1. LaPt$_{2}$GeAs [Pmm2]: DFT (LDA) (remark: doubtful: it includes the strain energy of another functional's geometry) ΔE$_{f}$ -1.0 eV/atom
2. LiBiO$_{3}$ (lithium bismuthate) [R$\bar{3}$c], cell parameters taken from LiNbO$_{3}$: DFT (r2SCAN) mean nearest-neighbour (NN) spacing 1.841 Å, average distance from the Bi site to its 6 nearest neighbors 2.046 Å
3. wurtzite BAs [P63mc], +2% biaxial strain in the (0001) plane, other dimensions held: DFT-PBE (remark: without LO-TO splitting) highest phonon wavenumber at q = 0 (without LO–TO splitting) 669 cm^-1; vs experiment: unstrained BAs (zinc blende, F-43m): highest zone-centre phonon 697.7 cm⁻¹ (single crystal, Raman spectroscopy)
4. ordered PbZnSe$_{1.5}$Te$_{0.5}$ [Pm]: vdW-DF ΔE$_{f}$ -0.6 eV/atom
5. CuCo$_{2}$CrO$_{4}$ [C2/m], (001) in-plane biaxial strain of +0.5%: PET-OMat-S (machine-learned potential) strain energy 0.405 meV per atom, mean biaxial stress (tension positive) 1.352 GPa
6. ordered Na$_{0.5}$Li$_{0.5}$NbO$_{3}$ [R3], (11$\bar{2}$0) in-plane biaxial strain of -1%: DFT-PBEsol (remark: doubtful) hole effective mass (harmonic mean over directions) 2.718 mₑ
7. TiMoCo$_{4}$ [F$\bar{4}$3m]: PET-OMat-S (machine-learned potential) lowest ω$_{opt}$(Γ) (< 0 if imaginary) -76.88 cm^-1
8. O1-nickel dioxide [P$\bar{3}$m1], (0001) in-plane biaxial strain of +0.5%: DFT (LDA) volume per atom 9 Å3/atom
9. CdSnO$_{2}$ [Cmc2$_{1}$]: rVV10 volume per atom 16 Å3/atom
10. InGaAlP$_{3}$ [P3m1], [1$\bar{1}$00] axis strained uniaxially by -2.25%: GFN1-xTB (tight binding) strain energy 3.323 meV per atom, uniaxial stress (tension positive) -2.049 GPa
11. CoFe [Cmmm], (001) in-plane biaxial strain of -1%: DFT-PBEsol volume per atom 11 Å3/atom; vs experiment: unstrained CoFe (Pm-3m): volume 11.66 Å³/atom (diffraction)
12. KLiNb2O6 [R3m], +0.8% biaxial strain in the (0001) plane: SCAN calculated band-gap energy 2.4 eV
13. Ba$_{2}$InCoO$_{5}$ [Imma]: DFT (r2SCAN) net spin moment 0.0 Bohr magnetons per atom
14. Ti$_{3}$Co$_{3}$Ge$_{2}$Si [P$\bar{6}$], (0001) in-plane biaxial strain of +1%: SevenNet-0 (machine-learned potential) volume per atom 14 Å3/atom
15. NaCl-type indium arsenide, (111) in-plane biaxial strain of +1.6%: SevenNet-l3i5 (machine-learned potential) volume per atom 24 Å3/atom; vs experiment: unstrained InAs (F-43m): volume 27.79 Å³/atom (diffraction)
16. trigonal selenium, shear strain of +4.5% between the [1$\bar{1}$00] and [0001] directions: r²SCAN+D3(BJ) (remark: doubtful: it relaxed to a cell whose proportions differ from the given one's by over 8%) hole effective mass (harmonic mean over directions) 0.347 mₑ, strain energy 3.575 meV per atom, shear component of the stress tensor 0.911 GPa; vs experiment: unstrained Se (trigonal, P3121): hole mass 1.4 m_e (density-of-states)
17. Y$_{2}$SSe$_{2}$ [P$\bar{6}$m2]: DFT-PBEsol a-axis lattice constant 4.325 Å, cell length c 8.937 Å, mass density 4.219 g/cc, mean nearest-neighbour (NN) spacing 2.738 Å, shortest Y–neighbor distance in the first coordination shell 2.497 Å, maximum distance from Y to its first-shell neighbors 2.968 Å
18. CoFe$_{2}$O$_{4}$ (cobalt ferrite) [Fd$\bar{3}$m], pressure: 5 GPa: revTPSS net spin moment 0.7 Bohr magnetons per atom; vs experiment: CoFe2O4 (spinel, Fd-3m) at ambient pressure: saturation moment per atom 0.529 μB (0 K)
19. PtPdAu$_{2}$ [P2/m], ε = +1.5% along [001], all other strain components zero: SevenNet-0 (machine-learned potential) strain energy 2.151 meV per atom, uniaxial stress (tension positive) 2.692 GPa
20. Li$_{7}$TaSe$_{6}$ [R3]: DFT (LDA) hole effective mass (harmonic mean over directions) 0.330 mₑ
21. Gd$_{3}$Co$_{2}$Ni$_{7}$ [R$\bar{3}$m]: PBE+U ΔE$_{f}$ -0.3 eV/atom
22. EuPdCdCu [F-43m]: MACE-MPA-0 (machine-learned potential) (remark: without LO-TO splitting) highest phonon wavenumber at q = 0 (without LO–TO splitting) 116 cm^-1
23. ordered SrHf$_{0.5}$Ti$_{0.5}$O$_{3}$ [Amm2]: DFT-PBE volume per atom 13 Å3/atom
24. ordered Ga$_{0.6}$Al$_{0.4}$P$_{0.8}$As$_{0.2}$ [Cm], [001] axis strained uniaxially by +1%: GLLB-SC calculated band-gap energy 2.4 eV
25. NbWSSe$_{3}$ [P3m1]: GFN1-xTB (tight binding) volume per atom 18 Å3/atom
26. SrTiO3 [Amm2], +3% uniaxial strain along [001], other dimensions held: DFT-PBE strain energy 5.799 meV per atom, uniaxial stress (tension positive) 4.984 GPa
27. Hf$_{2}$TaC$_{3}$ [C2/m]: DFT (r2SCAN) calculated band-gap energy 0.0 eV
28. CsSrF$_{3}$ (cesium strontium fluoride) [R$\bar{3}$c]: TPSS volume per atom 22 Å3/atom
29. HfTaTi$_{6}$Si$_{8}$ [Pmm2]: TPSS calculated band-gap energy 0.0 eV
30. ordered Sr$_{0.5}$Ca$_{0.5}$O [Pnma]: DFT (LDA) volume per atom 15 Å3/atom
31. MgLu$_{2}$O$_{4}$ [I4/mmm]: HSE06@PBE calculated minimum direct band gap 5.406 eV
32. ZnPbS$_{2}$ [P4mm]: LDA (VWN) average Fermi velocity 4.719 10⁵ m/s